First-principles data

Within MACE-MPA-0 (machine-learned potential), O6Pt3Sr [Cmmm] is found to have a bulk modulus of 166 GPa.
C2Ge2Si3Ta [P3m1] was studied in GFN1-xTB (tight binding), where its bulk modulus equals 103 GPa.
lanthanum mononitride [Fm-3m] (keeping the LaO lattice) was studied in PET-MAD-S 1.6 (machine-learned potential), where its bulk modulus equals 165 GPa. Measurements on LaN (rocksalt (B1), Fm-3m) find a bulk modulus of 135 GPa (powder, 300 K, high-pressure XRD).
Ba2TiPbO6 [Fm-3m] was studied in MACE-MPA-0 (machine-learned potential), where its bulk modulus equals 131 GPa.
Within MACE-MPA-0 (machine-learned potential), h-ScN [P63/mmc] (started as wurtzite) is found to have a bulk modulus of 168 GPa. In experiments on ScN (Fm-3m), the bulk modulus is 221 GPa (powder, synchrotron XRD in a diamond anvil cell to 53.9 GPa).
wurtzite indium mononitride [P6_3mc] (P = 3 GPa) was studied in DFT-PBEsol, where its bulk modulus equals 138 GPa. In the lab, InN (wurtzite, P63mc) at ambient pressure shows a bulk modulus of 125.5 GPa (X-ray diffraction).
GeSSe [P3m1] was studied in rVV10, where its bulk modulus equals 37 GPa.
ordered Sn0.5Ge0.5O2 [P-42_1m] was studied in DFT (r2SCAN), where its bulk modulus equals 226 GPa.
Within Tersoff (force field), 4H-germanium [P6_3/mmc] (starting from the P63/mmc structure) is found to have a bulk modulus of 76 GPa. Experimentally, Ge (Fd-3m) has a bulk modulus of 76 GPa (isotropic aggregate from single-crystal data).
Within DFT-PBE, HgS4SiZn [I-4] (keeping the HgZnSiSe4 lattice) is found to have a bulk modulus of 23 GPa.
Within DFT (LDA), sodium yttrium tetrafluoride [R-3m] (keeping the NaInF4 lattice) is found to have a bulk modulus of 93 GPa.
Within DFT-PBEsol, ordered Sr0.5Ba0.5F2 [P4/mmm] is found to have a bulk modulus of 66 GPa.
Ta4NbN5 [P-6m2] was studied in DFT (r2SCAN), where its bulk modulus equals 355 GPa.
Al3As2P [Imm2] was studied in PBEsol+D3(BJ), where its bulk modulus equals 79 GPa.
Sb [Im-3m] was studied in DFT (LDA), where its bulk modulus equals 74 GPa. Experiment gives Sb (R-3m) a bulk modulus of 38.3 GPa (measurement temperature between 1 and 300 K).
CNTaW [Pmm2] was studied in MACE-MPA-0 (machine-learned potential), where its bulk modulus equals 301 GPa.